How well do first-principles methods describe YCrO4 (I41/a)?

Bulk modulus: calculated: r2SCAN+U 156 GPa; r2SCAN meta-GGA 155 GPa | lab: 151 GPa (powder, XRD in diamond-anvil cell)
Néel temperature: calculated: r2SCAN+U 6.3 K | lab: 18.5 K
Lattice constant c: calculated: DFT (PBEsol) 11.15 Å; DFT (PBE) 11.33 Å | lab: 11.259 Å (synchrotron powder XRD)
Lattice constant a: calculated: DFT (PBE) 5.039 Å; DFT (PBEsol) 4.984 Å | lab: 5 Å (synchrotron powder XRD)